DFT results

Calculations on WVC2 (space group R3m) with DFT (PBEsol) yield a heat of formation of 0.29 eV per atom.
When unstrained Na2Te (Fm-3m) is measured, the volume is 32.42 Å³/atom (diffraction). With SCAN, we obtain for Na2Te (space group Fm-3m) (+0.8% uniaxial strain along [110]) a volume of 32.0 Å3/atom.